Computed values

[DFT (r2SCAN)] monoclinic Ba2LaIrO6 (C2/m, No. 12), +0.5% (001) biaxial strain: volume per atom = 15.8 A^3/atom
[hybrid DFT (HSE06)] stannite Cu2HgGeS4 (I-42m, No. 121), ε_[100] = +2%, uniaxial: lattice constant c = 10.52 Å, D_calc = 5.414 g/cm^3, avg. NN distance rNN = 2.306 Å, minimum first-shell coordination distance d_min of Cu = 2.331 Å, d_max from Cu to its first coordination shell = 2.334 Å, ⟨ε⊥⟩ = -0.779 %; vs expt.: unstrained Cu2HgGeS4 (I-42m): a = 5.48, c = 10.532 Å (powder X-ray diffraction); unstrained Cu2HgGeS4 (low-temperature tetragonal, I-42m): density 5.5339 g/cm³ (calculated from X-ray cell)
[MACE-MPA-0 (machine-learned potential)] rhombohedral ordered Mg0.375Hg0.625S (R3m, No. 160): volume per atom = 25.7 A^3/atom
[r2SCAN+D3(BJ)] CdSn2O3 (P4mm): volume per atom = 17.0 A^3/atom
[AM05] monoclinic Ag2FeSiS4 (Pc, No. 7), 90° spin spiral: net spin moment = 0.00 μB/atom
[HSE12] rhombohedral ordered Cs0.25Rb0.75GdS2 (R-3m, No. 166): elastic stiffness constant C33 = 78.74 GPa, elastic stiffness constant C44 = 24.26 GPa, largest atomic spin magnetic moment = 7.026 μB, Poisson's ratio (Hill) = 0.246, polycrystalline P-wave velocity = 4.148 km s⁻¹, transverse acoustic velocity vT in polycrystalline form = 2.409 km s⁻¹
[DFT (LDA)] NiS2 (P-3m1) (remark: doubtful: it relaxed to a cell whose proportions differ from the given one's by over 8%): VRH shear modulus G = 45.18 GPa, Hill Young's modulus EH = 116.5 GPa, elastic stiffness constant C11 = 227.7 GPa, elastic stiffness constant C12 = 80.68 GPa, elastic stiffness constant C13 = 45.66 GPa, elastic stiffness constant C33 = 104.7 GPa
[DFT (PBEsol)] trigonal YLuAl2O6 (P-3m1, No. 164), ε_[1-100] = +2%, uniaxial: hole effective mass (harmonic mean over directions) = 1.202 mₑ, strain-induced change in total energy = 2.427 meV atom⁻¹, tension-positive uniaxial stress = 3.533 GPa
[SevenNet-l3i5 (machine-learned potential)] orthorhombic Ca2ZrSnO6 (Pmm2, No. 25) (remark: without LO-TO splitting): ω_max(Γ) = 776 cm-1
[SG4] orthorhombic ordered Hf1.5Ti0.5Ir3 (Amm2, No. 38): DOS within ~0.2 eV of EF = 0.818 states/eV per atom
[MACE-MPA-0 (machine-learned potential)] rhombohedral LuSc3O6 (R-3, No. 148): lowest zone-center optical phonon frequency (negative if imaginary) = 112.6 cm-1
[DFT (PBEsol)] rhombohedral Si3Ge6C (R3m, No. 160), ε_[0001] = +2%, uniaxial: volume per atom = 20.0 A^3/atom
[DFT (r2SCAN)] tetragonal Rb2TlScCl6 (P4/mmm, No. 123): volume per atom = 33.2 A^3/atom
[r2SCAN+D3(BJ)-ATM] hexagonal SrIn (P63/mmc, No. 194): formation energy from the elements = -0.38 eV atom⁻¹
[hybrid DFT (HSE06)] Rb3ErV2O8 (P-3m1) (remark: not the ground state): calculated E_gap = 4.98 eV
[PBEsol+SOC] cubic WMnFeZn (F-43m, No. 216), same cell size and shape as WMnFeAl: calculated E_gap = 0.00 eV
[DFT (PBEsol)] monoclinic ScAl3BN5 (Cm, No. 8): effective mass of electrons = 0.56 mₑ
[HSE06+D3(BJ)] triclinic C8H6N2O2Te4 (P-1, No. 2), ε_biax = +2% in the (010) plane, all other strains zero: calculated min. direct gap = 0.287 eV, strain-induced change in total energy = 0.715 meV atom⁻¹, avg. in-plane stress (+ = tension) = 0.319 GPa
[r2SCAN+rVV10] monoclinic ordered Ti5Ta0.5Nb0.5 (C2/m, No. 12), +3.6% (001) biaxial strain: DOS within ~0.4 eV of EF = 1.548 states/eV per atom, strain-induced change in total energy = 7.682 meV atom⁻¹, avg. in-plane stress (+ = tension) = 2.170 GPa
[DFT (r2SCAN)] tetragonal Sc2PdGa2 (P4/mbm, No. 127): calculated E_gap = 0.00 eV
[DFT (LDA)] Cr8Pt (I4/mmm), on the lattice of V8Pt: calculated E_gap = 0.00 eV
[DFT (PBEsol)] CrPt7 (I4/mmm), -3% uniaxial strain along [001] (remark: doubtful): net spin moment = 0.30 μB/atom
[MACE-MPA-0 (machine-learned potential)] tetragonal In2B3N5 (I-4m2, No. 119) (remark: doubtful: the cell is unstable against strain in DFT): VRH shear modulus G = 42.45 GPa, Hill Young's modulus EH = 120.4 GPa, elastic stiffness constant C11 = 491.5 GPa, elastic stiffness constant C12 = 114.5 GPa, elastic stiffness constant C13 = 167.1 GPa, elastic stiffness constant C33 = 339.4 GPa
[AM05] Ni3In2 (Fddd): DOS within ~0.2 eV of EF = 0.680 states/eV per atom